| Crystal | Symmetry | System | Method | Remark | Result | observed |
|---|---|---|---|---|---|---|
| Cs2Pb2I3Br3 | Pmc21 | - | vdW-DF-C09 | doubtful: it includes the strain energy of another functional's geometry | energy of mixing from CsPbBr3 and CsPbI3 in the Pnma structure 18.56 meV/atom | - |
| La2Ni2Zn | Immm | neutral La vacancy, 30-atom cell | HSE06 | - | density of states within about 0.4 eV of the Fermi level 0.568 states/eV per atom | - |
| CrCuAl₂ | No. 123 | neutral aluminum-on-chromium antisite defect, 32-atom supercell | HSEsol | - | density of states within about 0.4 eV of the Fermi level 0.276 states/eV per atom; spin polarisation near the Fermi level 0.93 %; net spin moment of the cell 22.61 μB; largest spin moment on one atom 3.327 μB | - |
| Sc₄Ru₂PdGa | No. 166 | - | PBEsol | - | lowest optical phonon at the zone centre (negative if imaginary) 92.85 cm⁻¹ | - |
| Cs₂Zn₃S₄ | No. 72 | substitutional gallium impurity at the zinc site (site 2 of 2), 1 out of 12 | r2SCAN+rVV10 | - | substitution energy 1.58 eV | - |
| TiCoPtGa | No. 119 | - | PBEsol | without LO-TO splitting | highest zone-center phonon 287 cm⁻¹ | - |
| MgZnO₂ | No. 122 | +0.75% biaxial strain in the (001) plane | DD-RSH-CAM | - | calculated widest gap near the Fermi level 5.310 eV; calculated gap between filled and empty levels 5.310 eV | MgZnO2 (alloy, P63mc): band gap = 4.5 eV (film) |
| Na₅PO₄Te | No. 129 | - | HSE06 | - | calculated band gap 3.65 eV | - |
| TiWCu | No. 129 | - | PET-OMat-S (machine-learned potential) | - | elastic constant C44 83.58 GPa; Poisson's ratio (Hill average) 0.304; longitudinal speed of sound in a polycrystal 5.064 km/s; transverse speed of sound in a polycrystal 2.688 km/s; elastic Debye temperature 364.3 K | - |
| Y₂AsSb(11-20) | No. 194 | thickness t = 8.3 Å | PBEsol | - | surface energy 1.17 J/m² | - |
| Pt₂GeSi | No. 51 | - | PBEsol | - | calculated band gap 0.00 eV | - |
| Sn2Ge2S3Se5 | P3m1 | neutral Sn-on-Ge antisite (next to 6 Se), 36-atom cell, from the pure elements | rVV10 | - | formation energy -0.61 eV | - |